DFT results

Q: What does GGA-PBEsol give for CoPd4Zn in P4/mmm?
A: The mean atomic volume is 13.7 A^3/atom.

Task: estimate the r²SCAN result for BaFeGeO6 in P312, no. 149.
Answer: density ρ 4.879 g/cm³, ⟨d_NN⟩ 1.940 Å, lattice parameter a 4.959 Å, lattice parameter c 5.781 Å and mean distance between the iron site and the 6 closest atoms 1.843 Å

Task: estimate the r²SCAN result for TiOF in P41212.
Answer: mean atomic volume 11.5 A^3/atom

Q: What does r²SCAN give for MnFe4Al3 in P4/mmm, no. 123 (remark: doubtful: it relaxed to a cell whose proportions differ from the given one's by over 8%; without LO-TO splitting)?
A: The highest-frequency Γ mode without LO–TO splitting is 368 1/cm.

Task: estimate the HSE result for IrCo6Pt in P-6m2, no. 187.
Answer: electronic DOS in a window of about ±0.2 eV centered on the Fermi energy 0.305 states/eV per atom, DOS spin polarization near E_F -37.29 % and maximum atom-resolved spin moment 2.202 Bohr magnetons

Task: estimate the LDA result for U2TlSe6 in Immm, no. 71 (+3.6% biaxial (001) strain at constant perpendicular cell length).
Answer: electronic DOS in a window of about ±0.2 eV centered on the Fermi energy 1.865 states/eV per atom, DOS spin polarization near E_F 93.03 % and maximum atom-resolved spin moment 1.717 Bohr magnetons

Task: estimate the SCAN result for SrNiMnGe2 in I-4m2, no. 119.
Answer: electronic DOS in a window of about ±0.2 eV centered on the Fermi energy 0.438 states/eV per atom, DOS spin polarization near E_F 31.99 % and maximum atom-resolved spin moment 3.369 Bohr magnetons

Task: estimate the PET-OMAD-S (machine-learned potential) result for R-phase NiTi in P-3, no. 147 (-1% equibiaxial strain in (0001)).
Answer: mean atomic volume 13.0 A^3/atom
Experimentally, unstrained NiTi (P-3) has a volume of 13.66 Å³/atom (diffraction).

Task: estimate the r2SCAN+rVV10 result for SbGaSeTe2 in R3m (at 2 GPa).
Answer: electronic DOS in a window of about ±0.2 eV centered on the Fermi energy 0.135 states/eV per atom

Q: What does r²SCAN give for Cu3AsTe4 in Pmn21, no. 31?
A: The maximum distance from Te to its first-shell neighbors is 2.696 Å.

Q: What does GGA-PBEsol give for MgZnLa2In2 in Cmme (remark: doubtful: it relaxed to a cell whose proportions differ from the given one's by over 8%)?
A: The longitudinal sound velocity v_l (polycrystalline) is 3.567 km s⁻¹, the transverse sound velocity v_t of the polycrystalline aggregate is 1.898 km s⁻¹ and the θ_D from elastic constants is 211.5 K.

Q: What does GGA-PBEsol give for Cu2Ni2TeO6 in C2/m, no. 12?
A: The electronic DOS in a window of about ±0.4 eV centered on the Fermi energy is 0.280 states/eV per atom, the DOS spin polarization near E_F is 21.88 % and the maximum atom-resolved spin moment is 1.461 Bohr magnetons.

Task: estimate the GGA-PBEsol result for FeNi2B in Pnma, no. 62 (+0.5% equibiaxial strain in (001)).
Answer: net magnetic moment μ 0.68 μ_B/atom

Task: estimate the GFN1-xTB (tight binding) result for rhodium (Rh) (-1% equibiaxial strain in (110)).
Answer: E(ε) − E(0) 2.424 meV atom⁻¹ and mean in-plane stress σ_∥ (positive = tensile) -3.199 GPa

Task: estimate the LDA result for nitrogen dioxide (NO2) in P-1, no. 2 (pressurized to 6 GPa).
Answer: hole effective mass (harmonic mean over directions) 1.080 m0

Task: estimate the WC result for wurtzite AlSb in P63mc.
Answer: longitudinal sound velocity v_l (polycrystalline) 4.693 km s⁻¹, transverse sound velocity v_t of the polycrystalline aggregate 2.608 km s⁻¹ and θ_D from elastic constants 279.4 K
Experiment gives AlSb (F-43m) a longitudinal speed of sound of 4.91 km/s, a transverse speed of sound of 2.84 km/s and a Debye temperature of 292 K.

Task: estimate the r2SCAN+D3(BJ) result for As5P3 in P1 (P1 order with 58% unlike pairs).
Answer: formation energy 0.03 eV/atom

Task: estimate the GLLB-SC result for chalcopyrite CuGaTe2 in I-42d (+1.5% uniaxial strain along [100]).
Answer: hole effective mass (harmonic mean over directions) 0.157 m0
When CuGaTe2 (I-42d) is measured, the hole mass is 0.65 m_e (powder, doped, 300 K, density-of-states mass from measured Seebeck and Hall data).

Task: estimate the GGA-PBEsol result for Y3MnFeSb3O14 in R-3m, no. 166.
Answer: formation energy -2.25 eV/atom

Q: What does r2SCAN-L give for RbInMo2O8 in P-3m1 (remark: doubtful: it includes the strain energy of another functional's geometry)?
A: The formation energy is -2.10 eV/atom.

Task: estimate the GGA-PBEsol result for RbErS2 in R-3m, no. 166 (-2% uniaxial strain parallel to [1-100]).
Answer: maximum atom-resolved spin moment 2.732 Bohr magnetons, E(ε) − E(0) -8.103 meV atom⁻¹ and σ_uniaxial (tensile > 0) -0.798 GPa

Q: What does vdW-DF2 give for Sc2Ru4GaZn in P4/mmm, no. 123?
A: The mean atomic volume is 16.3 A^3/atom.

Task: estimate the PET-OMat-S (machine-learned potential) result for Hf4AlC2As in P-6m2, no. 187.
Answer: K_0 148 GPa

Task: estimate the GGA-PBEsol result for InYAl2N4 in P3m1 (+3% biaxial strain in the (0001) plane, other dimensions held).
Answer: computed E_g^dir 1.159 eV

Q: What does PET-OMat-S (machine-learned potential) give for CoCuSb in F-43m, no. 216?
A: The mean atomic volume is 17.2 A^3/atom.

Q: What does MACE-MPA-0+D3(BJ) (machine-learned potential) give for BiSbOTe2 in Cmc21, no. 36?
A: The formation energy is -0.47 eV/atom.

Q: What does r2SCAN+D3(BJ)-ATM give for C10H6Cl2N2S2 in P-1 (at 2 GPa)?
A: The computed bandgap energy is 2.38 eV.

Task: estimate the SCAN+rVV10 result for barium orthovanadate (Ba3V2O8) in R-3m, no. 166.
Answer: computed bandgap energy 4.26 eV
When it is measured, the optical gap is 3.57 eV (powder, diffuse reflectance edge).

Q: What does GGA-PBEsol give for VNb2Mn3 in I4/mmm, no. 139?
A: The electronic DOS in a window of about ±0.4 eV centered on the Fermi energy is 0.545 states/eV per atom.

Q: What does SevenNet-l3i5 (machine-learned potential) give for Cu2CoAl3 in P4/mmm (remark: doubtful: it relaxed to a cell whose proportions differ from the given one's by over 8%)?
A: The K_0 is 135 GPa.

Q: What does GGA-PBEsol give for PbCdSn4S6 in P2/m (at 8 GPa)?
A: The mean atomic volume is 21.1 A^3/atom.

Q: What does optPBE-vdW give for ZrTaSnS6 in Cm, no. 8?
A: The formation energy is -1.11 eV/atom.